First-principles data

Ru3WO8 in Immm by r²SCAN -> D_calc 7.934 g/cm³, avg. NN distance r_NN 1.923 Å, unit-cell parameter a 5.821 Å, length of lattice vector b 6.583 Å, lattice constant c 6.719 Å, mean distance d_avg of the 6 nearest atoms from the Ru site 2.001 Å
magnesium calcium telluride (MgCaTe2) in P4/mmm, #123 by r²SCAN-L -> volume 29.3 Å³ per atom
Cs2SeI4 in I4/mmm, #139 by SCAN+rVV10 (remark: doubtful) -> harmonic mean of the directional hole effective masses 4.206 m₀
GeSi3 in Cmcm, #63, -0.75% biaxial strain in the (001) plane by MS2 -> theoretical VBM–CBM gap 0.87 eV
nickel germanide (Ni7Ge) in Fm-3m, #225 by r²SCAN (remark: without LO-TO splitting) -> highest optical phonon frequency at Γ 311 cm⁻¹
magnesium vanadium oxide (MgV2O5) in Cmcm, #63 by GGA-PBEsol -> highest spin magnetic moment among all atomic sites 0.984 μ_B
In2CuGa3O6 in C2/m, -1.5% biaxial strain in the (001) plane by r²SCAN -> volume 11.8 Å³ per atom
intermetallic NiCu in Amm2, #38 by HSE -> net spin moment 0.45 μB/atom
AlIn5P4As2 in P3m1, #156, +1.6% biaxial strain in the (0001) plane by GW (G₀W₀@HSE06) -> theoretical smallest valence-to-conduction band gap at the same k-point 1.343 eV
barium copper oxide (Ba2Cu3O5) in Cmmm, #65 by SevenNet-0 (machine-learned potential) -> G_VRH 41.09 GPa, Young's modulus (Voigt–Reuss–Hill average) 107.2 GPa, highest phonon frequency at q = 0 for the cell used in the calculation 504.2 cm⁻¹, ν (Hill average) 0.305, longitudinal sound speed in the polycrystalline material 5.003 km s⁻¹, polycrystalline shear wave velocity 2.651 km s⁻¹
ZnBeGe2N4 in I-4, #82 by HSE -> theoretical VBM–CBM gap 3.83 eV
sodium rubidium potassium antimonide (NaRbKSb) in F-43m, #216 by PET-OMat-S+D3(BJ) (machine-learned potential) -> volume 37.0 Å³ per atom
potassium magnesium bismuth bromide (KMgBiBr6) in P312, #149 by PET-OMat-S (machine-learned potential) -> G_VRH 5.20 GPa, Young's modulus (Voigt–Reuss–Hill average) 13.67 GPa, elastic modulus C11 27.20 GPa, elastic modulus C12 13.97 GPa, elastic modulus C13 7.44 GPa, elastic modulus C33 11.62 GPa
B2AsSb in P-4m2, #115, -2.25% uniaxial strain along [001] by GGA-PBEsol -> volume 15.5 Å³ per atom
intermetallic Mg2RuGa3 in R-3m, #166 by HSE -> elastic modulus C33 246.8 GPa, elastic modulus C44 78.75 GPa, ν (Hill average) 0.243, longitudinal sound speed in the polycrystalline material 5.580 km s⁻¹, polycrystalline shear wave velocity 3.251 km s⁻¹, Θ_D (elastic) 421.8 K
Ti4RhCu in Cmmm by MACE-MPA-0 (machine-learned potential) (remark: without LO-TO splitting) -> highest optical phonon frequency at Γ 320 cm⁻¹
aluminum sulfide (Al2S3) in Pbcn, #60, on the lattice of Ga2S3 by HSE (remark: without LO-TO splitting) -> highest optical phonon frequency at Γ 415 cm⁻¹
Co2WAl in P4/mmm by GGA-PBEsol -> lowest ω_opt(Γ) (< 0 if imaginary) 157.3 cm⁻¹
K3NaS2 in P-4m2 by GGA-PBEsol -> ε_s 7.4
titanium niobium boride (TiNb3B4) in Cm, #8 by r²SCAN -> volume 11.2 Å³ per atom
CaCu2SiS4 in I-42m by PBEsol+U+D4 (remark: without LO-TO splitting) -> highest optical phonon frequency at Γ 530 cm⁻¹
NbSiAs in P4/nmm, -3% biaxial strain in the (110) plane, other dimensions held by r²SCAN -> theoretical VBM–CBM gap 0.00 eV; vs observed: unstrained NbSiAs (P4/nmm): band gap = 0 eV (a metal, no gap)
PtIr2Cu3 in P-6m2, +2.25% biaxial strain in the (0001) plane, other dimensions held by HSE03 -> theoretical VBM–CBM gap 0.00 eV
Cd3ZnMg2Se3Te3 in Cm, #8 by HSE -> theoretical smallest valence-to-conduction band gap at the same k-point 1.516 eV